| crystal | symmetry | system | method | result | measured |
|---|---|---|---|---|---|
| Nb2BAs | P6_3/mmc, no. 194 | P_As, 1 in 8 | DFT (r2SCAN) | a 3.382 Å; lattice parameter c 11.96 Å; avg. dopant–NN distance (6 neighbors) 2.607 Å; relative change in mean atomic volume -0.600 % | - |
| chalcopyrite silver indium selenide | - | - | DFT (r2SCAN) | a 6.151 Å; lattice parameter c 11.87 Å | a = 6.09, c = 11.69 Å (experiment) |